Simulation summary

Mg10GeBi [#5]
functional: MACE-MPA-0 (machine-learned potential)
volume: 22.9 Å³ per atom

PbAl2 [#164]
functional: EAM (force field)
shear modulus (Hill average): 10.84 GPa
Young's modulus (Hill average): 30.64 GPa
elastic constant C11: 73.65 GPa
elastic constant C12: 48.64 GPa
elastic constant C13: 52.08 GPa
elastic constant C33: 76.78 GPa

BaS [Fm-3m], on the lattice of PbS
functional: PBEsol
shear modulus (Hill average): 32.55 GPa
Young's modulus (Hill average): 88.60 GPa
elastic constant C11: 256.0 GPa
elastic constant C12: 31.48 GPa
elastic constant C44: 9.26 GPa

Hg2AsI [#160]
functional: PBEsol
remark: doubtful: it includes the strain energy of another functional's geometry
formation energy: -0.14 eV per atom

Zn3InAlO6 [R3m], +1% biaxial strain in the (0001) plane
functional: LAK
theoretical band gap: 1.97 eV

Ge2Si [P3m1]
functional: GFN1-xTB (tight binding)
bulk modulus: 74 GPa

bcc nickel, at 2.5 GPa
functional: r²SCAN
theoretical band gap: 0.00 eV
experiment: Ni (Fm-3m) at ambient pressure: band gap = 0 eV (a metal, no gap)

cotunnite-type strontium hydride
functional: PET-OMat-S (machine-learned potential)
volume: 14.9 Å³ per atom
experiment: volume = 14.93 Å³/atom (293 K, diffraction)